Computed values

According to r2SCAN+D3(BJ)-ATM, α-Li2O ((110) biaxial strain, ε = +2.4%) (remark: without LO-TO splitting) has a highest zone-center phonon of 547 cm-1. In experiments on unstrained Li2O (antifluorite, Fm-3m), the highest zone-centre phonon is 520 cm⁻¹ (powder, Raman spectroscopy).